Q: What does DFT-PBEsol give for Cd4Sn3Se2Te5 [R3m]?
A: The average DOS within approximately ±0.4 eV of the Fermi level is 0.199 states/eV per atom.

Task: estimate the mBEEF result for SiN2 [Pa-3] (+2.4% uniaxial strain along [001]).
Answer: volume 7.4 Å³/atom

Task: estimate the PET-OMat-S (machine-learned potential) result for MgScAg2 [P4/mmm].
Answer: E_form -0.27 eV atom⁻¹

Q: What does r²SCAN+rVV10 give for CoPtPdCu [F-43m]?
A: The volume is 13.3 Å³/atom.

Task: estimate the DFT-HSE06 result for Na2Se [Pn-3m].
Answer: electron effective mass m* 0.33 mₑ

Q: What does PET-OMat-S+D3(BJ) (machine-learned potential) give for C4H3N3 [Pc] (remark: without LO-TO splitting)?
A: The ω_max(Γ) is 3195 1/cm.

Task: estimate the HSEsol result for RbGaBiH [P3m1].
Answer: volume 26.8 Å³/atom

Task: estimate the DFT-r2SCAN result for Pd2Ge [P63/mmc] (remark: doubtful).
Answer: unit-cell parameter c 5.650 Å

Task: estimate the PET-OMat-S (machine-learned potential) result for VNi4S4 [I-42m].
Answer: lowest Γ-point phonon frequency excluding acoustic modes (imaginary reported as negative) 73.56 1/cm

Task: estimate the r²SCAN-L result for Ba3Ta2CrO9 [P-3m1] (-1% uniaxial strain along [0001]).
Answer: average DOS within approximately ±0.4 eV of the Fermi level 0.145 states/eV per atom, spin polarization ratio near the Fermi energy -73.39 % and largest single-site spin moment (m_max) 2.365 μB

Task: estimate the DFT-HSE06 result for CaF2 [Fm-3m] (-1% uniaxial strain along [111]).
Answer: volume 13.6 Å³/atom
In the lab, unstrained CaF2 (Fm-3m) shows a volume of 13.58 Å³/atom (diffraction).

Task: estimate the MACE-MPA-0 (machine-learned potential) result for K2NaTa3O9 [P-3m1].
Answer: Voigt–Reuss–Hill shear modulus 109.1 GPa, Hill Young's modulus EH 272.0 GPa, C11 318.0 GPa, C12 98.39 GPa, C13 120.7 GPa and C33 294.6 GPa

Q: What does PET-MAD-S 1.6+D3(BJ) (machine-learned potential) give for MoF6 [P-31m] (pressurized to 2 GPa)?
A: The volume is 12.3 Å³/atom.
Experimentally, MoF6 (Pnma) at ambient pressure has a volume of 14.21 Å³/atom (diffraction).

Task: estimate the DFT-HSE06 result for quartz (SiO2) [P3221] (+1.2% shear deformation between [11-20] and [0001]).
Answer: mean distance to the closest neighbouring atom 1.609 Å, shortest O nearest-neighbour distance 1.608 Å and longest O bond length in the first coordination shell 1.614 Å

Task: estimate the DFT-PBEsol result for CdMnGe [P4/nmm].
Answer: average DOS within approximately ±0.4 eV of the Fermi level 0.497 states/eV per atom, highest Γ-point phonon frequency of the simulation cell 282.0 1/cm and largest single-site spin moment (m_max) 2.052 μB

Q: What does TPSS give for AsTe2 [C2/m]?
A: The calculated minimum direct energy gap is 0.173 eV.

Q: What does PET-OMat-S (machine-learned potential) give for HfZr2Cu [P4/mmm]?
A: The C44 is 67.37 GPa, the Hill-averaged Poisson ratio is 0.294, the polycrystalline P-wave velocity is 4.410 km s⁻¹, the aggregate shear-wave velocity VS is 2.382 km s⁻¹ and the Debye temperature derived from elastic moduli is 291.5 K.

Q: What does rev-vdW-DF2 give for Pd7Al [Fm-3m]?
A: The volume is 15.0 Å³/atom.

Task: estimate the HSE12s result for CaCoGe [P4/nmm] (pressurized to 6 GPa).
Answer: volume 17.4 Å³/atom

Task: estimate the DFT-PBEsol result for CoRuAg14 [Cmmm].
Answer: calculated VBM–CBM gap 0.00 eV

Task: estimate the MACE-MPA-0 (machine-learned potential) result for LaCaPO [R-3m].
Answer: C44 49.89 GPa, Hill-averaged Poisson ratio 0.297, polycrystalline P-wave velocity 5.110 km s⁻¹, aggregate shear-wave velocity VS 2.748 km s⁻¹ and Debye temperature derived from elastic moduli 323.1 K

Task: estimate the DFT-PBEsol result for AgAuZnSiS4 [I-4] (remark: doubtful).
Answer: ⟨ε∞⟩ 8.106 and zero-frequency electronic refractive index (directional average) 2.847

Task: estimate the DFT-PBEsol result for Sc5GaN6 [P4/mmm].
Answer: E_form -1.74 eV atom⁻¹

Task: estimate the PET-MAD-S 1.6 (machine-learned potential) result for K3AsP2 [C2/c] (uniaxially strained by +1.6% along [100]).
Answer: strain energy Es 0.353 meV atom⁻¹ and uniaxial normal stress (compression negative) 0.202 GPa

Task: estimate the rev-vdW-DF2 result for MoSn2S2Se4 [P3m1] (pressurized to 3 GPa).
Answer: volume 21.5 Å³/atom

Task: estimate the PBEsol+DMFT result for Ni7Cu2 [P-31m].
Answer: largest long-lived d-shell local moment in the paramagnetic state 0.320 μB, maximum instantaneous local moment of a d shell 1.025 μB and quasiparticle mass renormalization 2.211

Q: What does CHGNet 0.3.0 (machine-learned potential) give for Nb3Ni4 [I4/mmm] (-0.75% equibiaxial strain in (110))?
A: The strain energy Es is 1.171 meV atom⁻¹ and the avg. in-plane stress (+ = tension) is -1.796 GPa.

Task: estimate the vdW-DF-C09 result for BaZn2Bi2 [P-3m1].
Answer: E_form -0.29 eV atom⁻¹

Q: What does DFT-HSE06 give for PbCu3Te2Se2 [Fmm2]?
A: The calculated VBM–CBM gap is 0.00 eV.

Q: What does rSCAN give for Mn3B4 [Immm]?
A: The average DOS within approximately ±0.2 eV of the Fermi level is 0.280 states/eV per atom, the spin polarization ratio near the Fermi energy is 7.62 % and the largest single-site spin moment (m_max) is 2.554 μB.
Measurements on it find an ordered moment of 2.92 μB (powder, for Mn, Mn at 2(c) site, neutron diffraction).

Q: What does DFT-r2SCAN give for Hf8Ru3Pd [P4/mmm]?
A: The C44 is 76.83 GPa, the Hill-averaged Poisson ratio is 0.292, the polycrystalline P-wave velocity is 4.286 km s⁻¹, the aggregate shear-wave velocity VS is 2.324 km s⁻¹ and the Debye temperature derived from elastic moduli is 291.1 K.

Q: What does PET-OMat-S (machine-learned potential) give for GeRuSi [Pnma]?
A: The lowest Γ-point phonon frequency excluding acoustic modes (imaginary reported as negative) is 101.8 1/cm.